Compound	Space group	System	Theory	Remark	Result	measured
AlIn3PAs3	Pm, no. 6	at 6 gigapascals	DFT-PBE	doubtful	hole mass (harmonic mean over directions) 0.126 m_e	-
InGaO3	R3c, no. 161	uniaxial strain ∥ [0001]: +1.5%	PBE+D3	doubtful	hole mass (harmonic mean over directions) 1.489 m_e	-
IrCo2NiSi8	C2/m, no. 12	-	DFT-r2SCAN	-	density 6.204 g/cm³; mean distance to the nearest neighbour 2.304 Å; lattice constant a 12.74 Å; lattice constant b 3.805 Å; lattice constant c 6.643 Å; β of the conventional cell 99.53 °	-
CdSnO2	P4/nmm, no. 129	-	PBE+D3(BJ)	-	hole mass (harmonic mean over directions) 0.781 m_e	-
RbGaCuN2	P-4m2, no. 115	uniaxial strain ∥ [001]: +3%	DFT-PBE	-	density of states within about 0.2 eV of the Fermi level 0.808 states/eV per atom; energy relative to the unstrained cell 3.891 meV/atom; uniaxial stress, positive in tension 1.923 GPa	-
1T-SnSSe	-	-	PBE+D3(BJ)	-	hole mass (harmonic mean over directions) 0.691 m_e; shear modulus (Hill average) 21.68 GPa; Young's modulus (Hill average) 54.07 GPa; elastic constant C11 114.5 GPa; elastic constant C12 30.96 GPa	-
MoAg	P4/mmm, no. 123	-	r²SCAN+rVV10	doubtful: it includes the strain energy of another functional's geometry	energy of formation 0.5 eV per atom	-
ScGaN2	P3m1, no. 156	-	SevenNet-l3i5 (machine-learned potential)	-	bulk modulus 150 GPa	-
HfSnS4	-	ultrathin sheet, same cell size and shape as HfSnSe4	DFT-PBEsol	-	mean distance to the nearest neighbour 2.560 Å; height between the outermost atoms 2.801 Å; mean distance from the S site to its 3 nearest neighbours 2.587 Å	-
InBN2	Pmma, no. 51	-	HSE06@PBE	-	theoretical smallest direct gap 1.397 eV	-
B2 NiMn	Pm-3m	-	DFT-r2SCAN	-	density of states within about 0.2 eV of the Fermi level 0.485 states/eV per atom; mean Fermi velocity 4.921 10⁵ m/s; spin polarisation near the Fermi level -36.86 %; largest spin moment on one atom 3.825 μB	-
SnSiTe	P4/nmm, no. 129	-	r²SCAN+rVV10	-	density of states within about 0.2 eV of the Fermi level 0.379 states/eV per atom	-
Sc2MoN2O2	P-6m2	-	MACE-MPA-0 (machine-learned potential)	-	volume 13 Å³ per atom	-
CsLaTi2Se6	P-6m2, no. 187	same cell size and shape as CsLaZr2Se6	DFT-PBEsol	-	density of states within about 0.2 eV of the Fermi level 0.325 states/eV per atom	-
Cu3In4	I4/mmm	-	DFT-PBEsol	without LO-TO splitting	top optical phonon 201 cm⁻¹	-
SnPtSe4	C2/m, no. 12	(100) biaxial strain, ε = +2.4%	PBE+D3(BJ)	-	volume 23 Å³ per atom	-
Li2VNbO6	R3, no. 146	-	CHGNet 0.3.0 (machine-learned potential)	-	lowest optical phonon at the zone centre (negative if imaginary) 151.5 cm⁻¹	-
GaAlO3	P2_1, no. 4	uniaxial [100] strain of +1.5%, laterally clamped	DFT-PBEsol	-	mean electron mass 0.41 electron masses	-
rocksalt SnTe	Fm-3m, no. 225	-	DFT-PBE	-	longitudinal speed of sound in a polycrystal 3.542 km/s; transverse speed of sound in a polycrystal 2.122 km/s; elastic Debye temperature 218.6 K	longitudinal speed of sound = 3250 m/s (ultrasonic pulse echo), transverse speed of sound = 1.75 km/s (ultrasonic pulse echo), Debye temperature = 132 K (cubic)
Cd2SSe	P-4m2, no. 115	(001) biaxial strain, ε = +3%	PET-OMat-S (machine-learned potential)	-	lowest optical phonon at the zone centre (negative if imaginary) 51.00 cm⁻¹	-
InAlPSb	Pmm2, no. 25	uniaxial strain ∥ [100]: +2.25%	DFT-PBEsol	-	lattice constant a 4.300 Å; lattice constant b 4.270 Å; lattice constant c 5.935 Å; density 4.488 g/cm³; mean distance to the nearest neighbour 2.534 Å; shortest distance from Al to its first shell of neighbours 2.459 Å	-
Ta3V7Ge6	P-62m	-	DFT-PBEsol	-	energy of formation -0.4 eV per atom	-
Pb4SnS5	R-3m, no. 166	-	DFT-r2SCAN	-	theoretical band gap 0.3 eV	Pb0.8Sn0.2S (alloy, Pnma): band gap = 1.22 eV (295 K, diffuse reflectance)
zincblende SiC	-	(001) biaxial strain, ε = +1.5%	GFN1-xTB (tight binding)	-	theoretical band gap 1.8 eV	unstrained SiC (3C, F-43m): band gap = 2.39 eV (298 K)
HfTiO4	P-42_1m, no. 113	-	GLLB-SC	doubtful	mean electron mass 5.29 electron masses	-
rutile-type CuF2	P4_2/mnm, no. 136	(001) biaxial strain, ε = +2.4%	MACE-MPA-0 (machine-learned potential)	-	volume 12 Å³ per atom	unstrained CuF2 (P21/c): volume = 11.57 Å³/atom (diffraction)
YSc2AlN4	Cm, no. 8	-	SevenNet-l3i5 (machine-learned potential)	-	volume 12 Å³ per atom	-
Sr2Pd5Cd5	P-6m2	+1.2% biaxial strain in the (0001) plane	rSCAN	-	theoretical band gap 0.0 eV	-
V4Zn5	I4/mmm	-0.8% biaxial strain in the (001) plane	MACE-MPA-0 (machine-learned potential)	-	energy relative to the unstrained cell 0.552 meV/atom; mean in-plane stress, positive in tension -0.793 GPa	-
B2NAs	C2/m, no. 12	(001) biaxial strain, ε = -2%	DFT-r2SCAN	-	theoretical band gap 0.0 eV	-
Ba2PtCdC6	Fm-3m, no. 225	-	DFT-r2SCAN	-	density of states within about 0.2 eV of the Fermi level 1.037 states/eV per atom	-
CrTaSe4	-	ultrathin sheet, +0.8% uniaxial strain along the shortest lattice vector	optB88-vdW	-	work function 5.4 eV	-